Computed values

Compound	Space group	System	Theory	Result	expt.
zircon GdO$_{4}$V	-	-	HSE06	volume 13.7 Å³ per atom	volume 13.86 Å³/atom (293 K, diffraction)
AsSbZn$_{2}$	P2$_{1}$2$_{1}$2$_{1}$	(010) face	r²SCAN+rVV10	surface energy 0.60 J/m²	-